{"formula": "tetradymite-type Sb2SeTe2", "sg": "R-3m", "xc": "PBEsol+D3(BJ)-ATM", "remark": "without LO-TO splitting", "maximum zone-center phonon frequency (no LO-TO splitting) [cm⁻¹]": 181, "measured": "highest zone-centre phonon 168 cm⁻¹ (rhombohedral tetradymite-type, 300 K, polarised micro-Raman)"}
{"formula": "cinnabar-type CdTe", "xc": "GGA-PBEsol", "remark": "without LO-TO splitting", "maximum zone-center phonon frequency (no LO-TO splitting) [cm⁻¹]": 170, "measured": "CdTe (F-43m): highest zone-centre phonon 141 cm⁻¹ (Raman scattering)"}
{"formula": "HfZr2", "sg": "P6/mmm", "case": "-1.5% biaxial strain in the (0001) plane, other dimensions held", "xc": "HSE06", "remark": "without LO-TO splitting", "maximum zone-center phonon frequency (no LO-TO splitting) [cm⁻¹]": 162}
{"formula": "In2CuGa3O6", "sg": "C2/m", "case": "+1.5% biaxial strain in the (001) plane", "xc": "MACE-MPA-0 (machine-learned potential)", "remark": "without LO-TO splitting", "maximum zone-center phonon frequency (no LO-TO splitting) [cm⁻¹]": 575}